First-principles data

When Ca3Zn [P-6m2, No. 187] is calculated with DFT-LDA, the E_f is 0.00 eV per atom.
We ran r2SCAN+rVV10 on MgC2 [P4_2/mnm, No. 136] and found that its min. optical phonon freq. at Γ (imag. as negative) is -107.7 1/cm.
We ran HSE06+BSE on GaAl2N2P [P2_1, No. 4] and found that its 589 nm refractive index with excitonic contributions included is 2.719.
We ran DFT (r2SCAN) on Mg2ZrTiO6 [C2/m] (remark: doubtful) and found that its CBM effective mass is 1.00 m0.
We ran DFT (r2SCAN) on Ti2S3 [Immm, No. 71] and found that its volume per atom is 17.5 Å³ per atom.
When Cd2Si [Fm-3m] is calculated with hybrid DFT (HSE06) (remark: without LO-TO splitting), the highest optical phonon frequency at Γ is 177 1/cm.
We ran MACE-MPA-0 (machine-learned potential) on HfRh2Fe [P4/mmm, No. 123] (remark: not the ground state) and found that its compression modulus is 204 GPa.
We ran DFT (PBEsol) on InAs [Cmc2_1, No. 36] and found that its highest Gamma-point phonon wavenumber of the calculated cell is 212.3 1/cm.
We ran hybrid DFT (HSE06) on B2Al2NAsP2 [C2, No. 5] and found that its E_f is -0.42 eV per atom.
When HfZrCuZn [P4mm, No. 99] is calculated with DFT (PBEsol), the volume per atom is 17.1 Å³ per atom.
We ran PET-OMat-S (machine-learned potential) on BaCrNiAs2 [I-4m2] (+3.6% biaxial strain in the (100) plane) and found that its strain-induced change in total energy is 18.67 meV/atom and its half-trace of the in-plane stress tensor (compression negative) is 3.676 GPa.
When Tl3VSe4 [I-43m] (+4.5% biaxial strain in the (111) plane, other dimensions held) is calculated with DFT (r2SCAN) (remark: without LO-TO splitting), the highest optical phonon frequency at Γ is 368 1/cm. Experimentally, unstrained Tl3VSe4 (I-43m) has a highest zone-centre phonon of 365.9 cm⁻¹ (300 K, Raman).